Simulation summary

At the r2SCAN level, CaTeO3 in P21 shows an elastic constant C44 of 22.7 GPa, an elastic constant C55 of 18.6 GPa, an elastic constant C66 of 16.0 GPa, an elastic constant C15 of -3.9 GPa, an elastic constant C25 of 5.4 GPa and an elastic constant C35 of -9.9 GPa.
According to HSE06 + SOC, holes in Ba(BF4)(PF6) in P-62m (remark: The holes are so heavy that they may hop rather than move in bands, which the calculation assumes) has a thermopower at 300 K for a doping level of 1e+18 cm⁻³ of 775 uV/K, a thermopower at 300 K for a doping level of 1e+19 cm⁻³ of 577 uV/K, a thermopower at 300 K for a doping level of 1e+20 cm⁻³ of 379 uV/K and a thermopower at 300 K for a doping level of 1e+21 cm⁻³ of 182 uV/K.
According to HSE06 + SOC, SrAg2SnS4 in I222 has a ratio of a-axis electrical conductivity to relaxation time at 600 K without doping of 7.7e-05 ×10¹⁸ per Ω m s, a ratio of a-axis electrical conductivity to relaxation time at 900 K without doping of 0.0050 ×10¹⁸ per Ω m s, a b-axis electrical conductivity per relaxation time σ/τ of the undoped material at 600 K of 6.1e-05 ×10¹⁸ per Ω m s, a b-axis electrical conductivity per relaxation time σ/τ of the undoped material at 900 K of 0.0039 ×10¹⁸ per Ω m s, an intrinsic c-axis conductivity normalised by the relaxation time τ at 600 K of 3.3e-05 ×10¹⁸ per Ω m s and an intrinsic c-axis conductivity normalised by the relaxation time τ at 900 K of 0.0022 ×10¹⁸ per Ω m s.
According to r2SCAN, hexagonal TaRu3 in P-6m2, #187 (calculated at 300 K) has a phonon frequency below which 50% of the heat is carried of 112 cm-1 and a phonon frequency below which 90% of the heat is carried of 172 cm-1.
According to HSE06 + SOC, n-type carriers in orthorhombic InAsS3 in Cmc21, #36 has a maximum S²σ/τ at 600 K for abs(S) ≥ 100 μV/K of 19 ×10¹⁰ W/(m K² s) and a maximum S²σ/τ at 900 K for abs(S) ≥ 100 μV/K of 43 ×10¹⁰ W/(m K² s).
According to r2SCAN+U and HSE06, tetragonal Zn3CoAl8O16 in P-4m2, #115 has a frequency ω of the strongest infrared-active mode of 482 cm-1, an intensity of the strongest IR band of 8068 km/mol, a total integrated IR intensity of 20001 km/mol and a highest polar LO phonon frequency of 835 cm-1.
According to r2SCAN, orthorhombic Pr4C2Cl5 in Immm, #71 has a NN C–C separation of 1.41 Å, a closest Pr–C contact distance of 2.29 Å and a closest Pr–Cl contact distance of 2.91 Å.
At the r2SCAN+U level, triclinic MnTaO4 in P-1, #2 (calculated at 600 K) shows a κ_L of 4.2 W/m·K, a lattice thermal conductivity κ_l in the absence of isotopic disorder of 4.2 W/m·K, a lattice thermal conductivity at a crystallite size of 100 nm of 3.3 W/m·K, a lattice contribution to the thermal diffusivity of 1.2 mm²/s, an isochoric heat capacity per unit volume of 3.44 MJ/(m³ K) and a heat-capacity-weighted mean anharmonic linewidth relative to frequency (%) of 3.7.
At the r2SCAN + SOC level, n-type carriers in orthorhombic Th2B2C3 in Pnnm, #58 (remark: The undoped crystal's own electrons and holes change the coefficient by 10 μV/K or more up to 10²¹ per cm³ at 300 K, up to 10²¹ at 600 K and up to 10²¹ at 900 K, and the second set's often at heavier doping and lower temperature too. Those values hang on the overlap, and on giving electrons and holes the same relaxation time. r2SCAN can close a real gap. HSE06 gives these bands no gap) shows a maximum power factor per unit relaxation time (PF/τ) at 300 K of 5.8 ×10¹⁰ W/(m K² s), a maximum power factor per unit relaxation time (PF/τ) at 600 K of 16 ×10¹⁰ W/(m K² s) and a maximum power factor per unit relaxation time (PF/τ) at 900 K of 25 ×10¹⁰ W/(m K² s).
At the r2SCAN level, orthorhombic NaCu2O2 in Pnma, #62 (calculated at 300 K) shows a κ_L of 8.7 W/m·K, a lattice thermal conductivity κ_l in the absence of isotopic disorder of 8.9 W/m·K, a lattice thermal conductivity at a crystallite size of 100 nm of 6.0 W/m·K, a lattice contribution to the thermal diffusivity of 3.0 mm²/s, an isochoric heat capacity per unit volume of 2.90 MJ/(m³ K) and a heat-capacity-weighted mean anharmonic linewidth relative to frequency (%) of 1.6.
At the r2SCAN + SOC level, n-type carriers in half-Heusler ErPtSb (remark: The undoped crystal's own electrons and holes change the coefficient by 10 μV/K or more up to 10¹⁸ per cm³ at 600 K and up to 10¹⁹ at 900 K, and the second set's often at heavier doping and lower temperature too. Those values hang on the gap, and on giving electrons and holes the same relaxation time. In the DFT code and without spin-orbit coupling, HSE06 gives these bands a gap of 0.67 eV) shows a maximum power factor per unit relaxation time (PF/τ) at 300 K of 22 ×10¹⁰ W/(m K² s), a maximum power factor per unit relaxation time (PF/τ) at 600 K of 72 ×10¹⁰ W/(m K² s) and a maximum power factor per unit relaxation time (PF/τ) at 900 K of 120 ×10¹⁰ W/(m K² s).
At the r2SCAN level, hexagonal La2Cu2GeSi in P-6m2, #187 shows an energy below which phonons contribute half of the electrical resistivity at 77 K of 13 meV.
According to r2SCAN, monoclinic LaAsP4 in P21/m, #11 has a calculated smallest direct gap of 1.00 eV.
At the r2SCAN level, cubic Cu3AsO4 in P-43m, #215 shows a bulk modulus (K) of 115 GPa.
At the r2SCAN + SOC level, holes in La3YZr4O14 in R-3m shows a thermopower at 600 K for a doping level of 1e+18 cm⁻³ of 789 uV/K, a thermopower at 600 K for a doping level of 1e+19 cm⁻³ of 591 uV/K, a thermopower at 600 K for a doping level of 1e+20 cm⁻³ of 393 uV/K and a thermopower at 600 K for a doping level of 1e+21 cm⁻³ of 197 uV/K.
According to r2SCAN+U, β-MnTe2O5 has a direction-averaged coefficient of linear thermal expansion (CLTE) at 300 K of 8.4 ×10⁻⁶ K⁻¹, a fully quasi-harmonic thermal expansion coefficient at 300 K of 8.7 ×10⁻⁶ K⁻¹, an average Gruneisen parameter at 300 K of 0.69, a thermal pressure coefficient at 300 K of 1.5 MPa/K, a relative volume increase due to zero-point motion of 0.56 % of volume and an average atomic volume at 300 K of 15.69 A^3/atom. Experimentally, it has a volume of 15.40 Å³/atom (diffraction).